First-principles data

monoclinic CdZnSeTe in Pm by PBE => computed minimum direct band gap 0.564 eV
tetragonal Mg$_{3}$PdCu$_{8}$ in P$\bar{4}$m2, strained +6.75% in shear between [100] and [001] by PBEsol (remark: doubtful) => strain energy per atom 11.11 meV/atom
monoclinic MgMnZnN$_{3}$ in Cc by PET-OMat-S (machine-learned potential) => G$_{VRH}$ 53.42 GPa, Young's modulus (Voigt–Reuss–Hill average) 141.7 GPa, Poisson's ratio from the Hill-averaged bulk and shear moduli 0.326, longitudinal sound speed in the polycrystalline material 6.867 km s⁻¹, polycrystalline transverse sound velocity 3.487 km s⁻¹, Debye temperature derived from elastic moduli 511.7 K
rhombohedral LAO in R$\bar{3}$c, +1.6% equibiaxial strain in (0001) by PET-OMat-S (machine-learned potential) => strain energy per atom 7.073 meV/atom, mean biaxial stress (tension positive) 6.194 GPa
rhombohedral AgLaO$_{2}$ in R$\bar{3}$m, with the lattice vectors of KLaO$_{2}$ by PBE => direction-averaged hole mass m$_{h}$ (harmonic mean) 0.971 m_e
orthorhombic AlBN$_{2}$ in Pmm2, P = 2 GPa by r2SCAN+D3(BJ) => maximum first-shell N–neighbour separation r$_{max}$ 1.738 Å, change in cell volume -5.304 %
CaSnCl4 in P4/nmm, at 3 GPa by LDA => electron effective mass m* 0.51 m_e
trigonal Pb$_{3}$SiC$_{2}$ in P3m1, P = 3 GPa by PBE => N(E) within ~0.2 eV of E$_{F}$ 0.343 states/eV per atom
barium monoferrite (BaFe$_{2}$S$_{4}$), +2.4% (001) biaxial strain, out-of-plane dimension fixed by r2SCAN+rVV10 (remark: doubtful) => electron effective mass m* 2.86 m_e
hexagonal Al$_{2}$SbI in P$\bar{6}$m2 by rev-vdW-DF2 => N(E) within ~0.2 eV of E$_{F}$ 0.396 states/eV per atom
rock-salt barium sulphide, [001] axis strained uniaxially by +2% by PBEsol => volume per atom 32.4 Å³ per atom [experimental value: unstrained BaS (Fm-3m): volume 32.58 Å³/atom (diffraction)]
hexagonal SrBe$_{3}$O$_{4}$ in P$\bar{6}$2c by r2SCAN => volume per atom 10.2 Å³ per atom [experimental value: volume 10.21 Å³/atom (diffraction)]
monoclinic Ta$_{3}$IrSi$_{4}$ in Pm by PBEsol => E$_{f}$ -0.40 eV/atom
tetragonal PZT 50/50 (Pb$_{2}$ZrTiO$_{6}$) in P4/mmm by PBEsol (remark: doubtful) => electron effective mass m* 0.75 m_e
tetragonal NaCuS in P4/nmm by r2SCAN => G$_{VRH}$ 28.98 GPa, Young's modulus (Voigt–Reuss–Hill average) 73.98 GPa, C11 108.6 GPa, C12 21.63 GPa, C13 36.86 GPa
cupric fluoride (CuF$_{2}$), nanosheet, both in-plane lattice constants changed by -1.2% by PBEsol+U => valence band maximum below the vacuum level 8.92 eV
cubic nickel(II) orthosilicate (Ni$_{2}$SiO$_{4}$) in Fd$\bar{3}$m, -1.2% equibiaxial strain in (111) by MACE-MPA-0 (machine-learned potential) => volume per atom 9.5 Å³ per atom [experimental value: unstrained Ni2SiO4 (Fd-3m): volume 9.30 Å³/atom (296 K, diffraction)]
TlKMnF4 in I4mm by r2SCAN => direction-averaged hole mass m$_{h}$ (harmonic mean) 1.237 m_e, maximum local spin moment 4.607 Bohr magnetons
monoclinic In$_{2}$AlAsSb$_{2}$ in C2/m by PBE => E$_{f}$ 0.03 eV/atom
orthorhombic Al$_{3}$As$_{2}$Sb in Imm2 by PBEsol => density 3.917 g/cm³, average distance from each atom to its closest neighbor 2.492 Å, cell length a 4.134 Å, lattice parameter b 12.39 Å, unit cell dimension c 5.835 Å, average distance from the Al site to its 4 nearest neighbors 2.532 Å
tetragonal Hf$_{3}$NbO$_{8}$ in P$\bar{4}$m2, +1% equibiaxial strain in (001) by r2SCAN (remark: doubtful: the average over energy may be far from the value at the Fermi level itself, and can even change the other way) => N(E) within ~0.4 eV of E$_{F}$ 0.254 states/eV per atom
rhombohedral yttrium orthoaluminate (YAlO$_{3}$) in R$\bar{3}$c, +2.25% equibiaxial strain in (0001) by PBEsol => volume per atom 10.4 Å³ per atom [experimental value: unstrained YAlO3 (P63/mmc): volume 12.34 Å³/atom (diffraction)]
hieratite (potassium fluorosilicate) by HSE06@PBE => computed bandgap 9.94 eV [experimental value: optical gap 9.6 eV (powder, 7.3 K, exciton peak in synchrotron VUV luminescence excitation spectrum)]
cubic ScCd$_{3}$Ag$_{4}$ in Im$\bar{3}$m by PBE => density 8.578 g/cm³, average distance from each atom to its closest neighbor 2.946 Å, cell length a 6.804 Å, average distance from the Cd site to its 8 nearest neighbors 2.946 Å